First-principles data

Sn2Ni2ScLa (10-10) (P-3m1, #164), 15.3 Å film; r²SCAN; mean NN distance: 2.707 Å; film thickness t from the outermost nuclear positions: 14.34 Å; shortest interatomic distance: 2.471 Å
CaNbRh2 (P4/mmm), (110) surface, 8.9 Å film; GGA-PBEsol; electron work function: 3.7 eV
LiO3 (Imm2), (100) surface, 4.1 Å film; GGA-PBEsol; surface energy per unit area: 0.3 J/m^2
Ga2PdRu (Fm-3m, #225), neutral Ga on the Pd site (GaPd), 32-atom cell; r²SCAN; average outward displacement of the defect's nearest neighbors: 0.045 Å; displacement d_max of the most displaced host atom: 0.050 Å
Zn2ZrMg (110) (P4/mmm, #123), 4.4 Å film; GGA-PBEsol; electron work function: 3.5 eV
InNb2Hf2 (I4/mmm, #139), Ag substituting for In (AgIn), 1 in 5; LDA (remark: doubtful: it includes the strain energy of another functional's geometry); substitution energy: 0.4 eV
TiTa2O6 (001) (P42/mnm, #136), 8.9 Å film; r2SCAN+rVV10; net magnetization: 0.0 μ_B/atom
ordered In0.875Ga0.125Se (R3m, #160); r2SCAN+D3(BJ); electron effective mass: 0.12 m_0
CuYSrSe3 (Cmcm, #63), Pb substituting for Cu (PbCu), 1 in 6; r²SCAN; a-axis lattice constant: 4.124 Å; b-axis lattice constant: 13.88 Å; unit-cell parameter c: 10.62 Å; ⟨dNN⟩ (dopant site, 4-fold coordination): 2.904 Å; per-atom volume change ΔV/V0: 3.299 %
Au4Cu (I4/mmm); rev-vdW-DF2 (remark: doubtful: it includes the strain energy of another functional's geometry); ΔEf: 0.0 eV/atom
W2V6Ti3Ta (R3m, #160); HSE12s; V/N: 15 Å^3/atom
Al3GaIn3N7 (Cm, #8), neutral interstitial N (N(i)), 42-atom cell; GGA-PBEsol; total magnetic moment per cell: 1 Bohr magnetons; maximum site-projected spin moment: 0.228 Bohr magnetons
GaZr3Hf3Sb2 (10-10) (P-62m, #189), 6.5 Å film; GGA-PBEsol; surface energy per unit area: 1.8 J/m^2
TiS (100) (I41md, #109), 11.2 Å film; GGA-PBEsol; E_vac − E_VBM: 4.5 eV
YLiI4 (P2/m, #10), freestanding sheet, 2 layers; mTASK; computed electronic band gap: 4.0 eV
Rh2IrW (Amm2, #38), Nb substituting for W (NbW) (site 2 of 2), 1 in 8; r²SCAN; substitution energy: -1.3 eV
Al8Cu4La (Immm, #71), neutral La on the Al site (LaAl) (site 2 of 4), 26-atom cell, from the pure elements; LDA (remark: doubtful: it includes the strain energy of another functional's geometry); E_f: 1.6 eV
Ni6MnTa (P4/mmm, #123); GGA-PBEsol; computed electronic band gap: 0.0 eV
WBa2O5 (Pnma, #62), S substituting for O (SO) (site 3 of 4), 1 in 20; B1WC; computed largest gap near EF: 3.181 eV; computed energy gap between occupied and unoccupied states: 3.181 eV [measured: undoped WBa2O5 (Pnma): band gap 3.9 eV (powder, UV-vis diffuse reflectance)]
Mg2C3 (010) (C2/m, #12), 11.6 Å film; r²SCAN; computed minimum direct band gap: 2.177 eV
Ga4In2Te5Se, Sb substituting for Te (SbTe) (site 3 of 5) in a sheet, 1 in 15; LDA (remark: doubtful); electron work function: 5.2 eV
InAuY (P-62m, #189); PET-OMAD-S (machine-learned potential); V/N: 22 Å^3/atom [measured: volume 22.24 Å³/atom (diffraction)]
Pb6S5Te (110) (P2/m, #10), 7.3 Å film; r²SCAN; E_vac − E_VBM: 5.3 eV
TaTiCrC3 (Cm, #8), Mn substituting for Cr (MnCr) (site 2 of 2), 1 in 4; r²SCAN; density of states within about 0.4 eV of the Fermi energy: 0.225 states/eV per atom; spin polarization near EF: -4.05 %; total magnetic moment per cell: 0.337 Bohr magnetons; maximum site-projected spin moment: 2.533 Bohr magnetons